HSE06@PBE predicts that an atomically thin sheet of WSeTe (P63mc) (3-layer slab) (remark: doubtful: the step to a band edge, which was taken from another method's bands, may not hold here) has an E_vac − E_VBM of 5.47 eV.
PBE gives a (010) slab of AlGa2NP2 (≈7-Å-thick layer with the outermost P substituted by Sb, indices in the ordered crystal's lattice basis) an E_vac − E_VBM of 5.11 eV.
PBE gives the (11-20) facet of In2CO (P3m1) (film 3.7 angstroms in thickness) an E_vac − E_VBM of 5.14 eV.
r²SCAN+D3(BJ) predicts that an atomically thin sheet of Ti4N4Cl3Br (Fmm2) (1 monolayer) (remark: doubtful) has an E_vac − E_VBM of 6.79 eV.
PBEsol predicts that an atomically thin sheet of GaInTe2 (remark: doubtful) has an E_vac − E_VBM of 5.27 eV.
PBE+D3(BJ) gives a sheet of Sb2S3 (R-3m) (1 layer) an E_vac − E_VBM of 5.81 eV.
WC predicts that a (010) slab of PbTe (ca. 8 Å thick, outermost tellurium exchanged for selenium) has an E_vac − E_VBM of 4.85 eV.
PBE gives the (110) facet of chalcopyrite InCuSe2 (I-42d) (film 8.3 angstroms in thickness) an E_vac − E_VBM of 5.01 eV. Measurements on InCuSe2 (I-42d) find an ionisation energy of 5.65 eV (single crystal, (011) face, photoelectron spectroscopy).
PBE predicts that the (010) facet of Al4P2AsSb (Cm) (film 10.1 angstroms in thickness) has an E_vac − E_VBM of 5.22 eV.
optB88-vdW gives an atomically thin sheet of 2H-WTe2 (3-layer slab) an E_vac − E_VBM of 4.65 eV.
PBEsol predicts that the (11-20) facet of Al2NP (R3m) (film 5.2 angstroms in thickness) has an E_vac − E_VBM of 5.22 eV.
PBEsol predicts that a (11-20) slab of ZnCdO2 (film thickness ~8 Å, plane indexed on the ordered lattice) has an E_vac − E_VBM of 5.79 eV.
PBEsol predicts that the (11-20) facet of Li2HCl (R-3m) (film 5.0 angstroms in thickness) has an E_vac − E_VBM of 5.02 eV.
PBE gives neutral Se on the W site (SeW) (next to 4 S and 2 Se) in a sheet of MoW2S4Se2 (calculated in a cell of 27 atoms) (remark: doubtful) an E_vac − E_VBM of 5.30 eV.
HSEsol predicts that the (11-20) facet of SnSi3 (R3m) (hydrogen-terminated film, 6.1 Å thick) has an E_vac − E_VBM of 5.25 eV.
PBEsol predicts that the (001) surface of InScO3 (C2/m) (13.1 Å film) has an E_vac − E_VBM of 6.50 eV.
r²SCAN+rVV10 predicts that the (110) surface of zinc-blende ScN (F-43m) (10.3 Å film) has an E_vac − E_VBM of 3.78 eV.
PBE gives the (110) facet of γ-CuBr (film 8.1 angstroms in thickness) (remark: doubtful: this method may have relaxed the cell to another structure than the given one) an E_vac − E_VBM of 5.11 eV.
HSE06@PBE predicts that the (11-20) facet of wurtzite ZnTe (P63mc) (film 4.2 angstroms in thickness) has an E_vac − E_VBM of 6.08 eV. Measurements on ZnTe (cubic) find an ionisation energy of 5.76 eV (298 K, photoelectric threshold).
r2SCAN gives the (11-20) facet of Al2PAs (P3m1) (film 9.8 angstroms in thickness) an E_vac − E_VBM of 5.85 eV.
PBE gives the (11-20) facet of Bi2Mg2Sr (P-3m1) (film 4.8 angstroms in thickness) an E_vac − E_VBM of 4.41 eV.
PBEsol predicts that the (110) facet of orthorhombic tridymite (SiO2) (C2221) (film 13.2 angstroms in thickness) has an E_vac − E_VBM of 6.56 eV. Experiment gives SiO2 (amorphous) an ionisation energy of 9.4 eV.
HSE06@PBE predicts that an atomically thin sheet of PtSnS2Se2 (P2/m) (1 monolayer) has an E_vac − E_VBM of 5.96 eV.
PBE0@PBE predicts that the (001) facet of AlGaInN3 (P21) (film 9.8 angstroms in thickness) has an E_vac − E_VBM of 7.35 eV.
PBE0@PBE predicts that the (010) facet of GeSiO4 (P21/c) (film 8.7 angstroms in thickness) has an E_vac − E_VBM of 10.28 eV.
HSE06@PBE gives the (110) facet of ZnO (F-43m) (film 9.7 angstroms in thickness) an E_vac − E_VBM of 7.52 eV. In experiments on ZnO (P63mc), the ionisation energy is 7.82 eV (photoemission threshold).
HSE06@PBE gives an atomically thin sheet of Sn3Se4S2 (P-1) (1 monolayer) an E_vac − E_VBM of 6.76 eV.
PBE gives the (11-20) surface of GeSiCSn (P3m1) (7.4 Å film) an E_vac − E_VBM of 4.64 eV.
WC predicts that the (311) facet of cubic SrF2 (Fm-3m) (film 10.4 angstroms in thickness) has an E_vac − E_VBM of 6.62 eV. As measured, SrF2 (Fm-3m) has an ionisation energy of 10.96 eV (printed as work function, Fermi energy plus half the gap).
HSEsol gives the (11-20) facet of RbSbF6 (R-3) (film 11.6 angstroms in thickness) an E_vac − E_VBM of 11.47 eV.
revPBE+D3(BJ) predicts that the (010) facet of Ga3InP2As2 (Cm) (film 6.0 angstroms in thickness) has an E_vac − E_VBM of 5.00 eV.
vdW-DF-cx gives an atomically thin sheet of BAs (P63/mmc) (3-layer slab) an E_vac − E_VBM of 5.08 eV.